Computed values

[r2SCAN] InSbO4 [I41md]: V/N = 12.3 Å³/atom
[r2SCAN] TbNi2Al3 [P6/mmm]: V/N = 15.7 Å³/atom
[r2SCAN] LiMg3Zr4N8 [P-4m2]: V/N = 11.4 Å³/atom
[r2SCAN] Mg2Ni9Ge8 [P-31m]: V/N = 13.3 Å³/atom
[r2SCAN+rVV10] Be2AsI [I-42d]: V/N = 20.8 Å³/atom
[r2SCAN+rVV10] LiAsSe2 [R-3m]: V/N = 20.2 Å³/atom; vs lab value: LiAsSe2 (Cc): volume 21.74 Å³/atom (100 K, diffraction)
[r2SCAN] Li4Al2Ti5Nb4O25 [Cmc21]: V/N = 11.4 Å³/atom
[r2SCAN+rVV10] GaAs5 [Pbam]: V/N = 23.8 Å³/atom
[r2SCAN] W6O15N [Cm]: V/N = 13.4 Å³/atom
[r2SCAN] SnP [Cmcm]: V/N = 23.1 Å³/atom
[r2SCAN+rVV10] AgCd [Pm-3m]: V/N = 18.3 Å³/atom; vs lab value: volume 18.46 Å³/atom (diffraction)
[r2SCAN] Ba2HfSi2O8 [P4bm]: V/N = 15.2 Å³/atom
[r2SCAN+rVV10] Sc2Mg2O [Fd-3m]: V/N = 20.7 Å³/atom
[SCAN] rutile VO2 [P42/mnm]: V/N = 9.7 Å³/atom; vs lab value: volume 9.77 Å³/atom (diffraction)
[r2SCAN+U] KDy2CuO4 [P2/m]: V/N = 15.7 Å³/atom
[r2SCAN+rVV10] LiAgGa2S4 [I-4]: V/N = 20.5 Å³/atom
[r2SCAN+U] Nb6V3O11 [P-3m1]: V/N = 11.5 Å³/atom
[r2SCAN] PdPt2S3 [Pmmm]: V/N = 18.7 Å³/atom
[HSEsol] CsZn2AlTe4 [Ama2]: V/N = 34.9 Å³/atom
[r2SCAN+rVV10] W2Ir3B5 [Imm2]: V/N = 10.6 Å³/atom
[PBEsol] CdIn [Pm-3m]: V/N = 24.0 Å³/atom
[HSE06+D3] Na4CaBi2 [P21/m]: V/N = 27.4 Å³/atom
[r2SCAN] Ba3Sc4O9 [R-3]: V/N = 14.4 Å³/atom
[PBEsol] La2Zn3Al5 [P4mm]: V/N = 19.5 Å³/atom
[r2SCAN] Pt2HfO6 [Cmmm]: V/N = 11.5 Å³/atom
[r2SCAN+rVV10] Ba2BiTe [C2/m]: V/N = 44.3 Å³/atom
[r2SCAN+D4] Ti3B2C [Cmcm]: V/N = 10.0 Å³/atom
[r2SCAN+rVV10] ordered BeTe0.25Se0.75 [P-43m]: V/N = 18.4 Å³/atom
[r2SCAN] ScAlO3 [P-6m2]: V/N = 10.4 Å³/atom; vs lab value: ScAlO3 (Pnma): volume 9.30 Å³/atom (283 K, diffraction)
[r2SCAN+D4] GeS [R-3m]: V/N = 21.4 Å³/atom; vs lab value: GeS (Pnma): volume 20.48 Å³/atom (diffraction)
[r2SCAN] Cr3Tc2C4 [R3m]: V/N = 9.2 Å³/atom
[r2SCAN] ordered KGeTa0.25Nb0.75O5 [P21]: V/N = 15.6 Å³/atom